We ran r2SCAN+rVV10 on Sc2S5 (space group Cc) and found that its computed band gap is 1.62 eV.
We ran HSE on cubic Gd3RuO6 (space group Ia-3) and found that its computed band gap is 2.08 eV.
When GaTiN2 (space group P2/m) is calculated with r²SCAN, the computed band gap is 0.50 eV.
We ran r²SCAN on monoclinic Pa2CrSi2 (space group C2/m) (spin polarisation off) and found that its computed band gap is 0.00 eV.
We ran r2SCAN+U on tetragonal GaF (gallium monofluoride) (space group P4/nmm) and found that its computed band gap is 0.21 eV.
We ran HSEsol on orthorhombic InI2 (indium diiodide) (space group Pnna) and found that its computed band gap is 2.29 eV.
When monoclinic CoGe2S4 (space group C2) is calculated with HSE, the computed band gap is 1.71 eV.
We ran r2SCAN+rVV10 on tetragonal YBiIn2O6 (space group I4/mmm) and found that its computed band gap is 2.19 eV.
In experiments on SiO2 (P42/mnm), the optical gap is 8.75 eV (single crystal, 290 K, optical absorption threshold). When stishovite (silica) (space group P42/mnm) is calculated with HSE, the computed band gap is 7.66 eV.
When trigonal Al2TeO6 (space group P-31m) is calculated with HSE, the computed band gap is 3.78 eV.
We ran r²SCAN on trigonal ScTi2Nb5S12 (space group P321) and found that its computed band gap is 0.00 eV.
When rhombohedral Mg2InRuO6 (space group R3) is calculated with HSE, the computed band gap is 2.58 eV.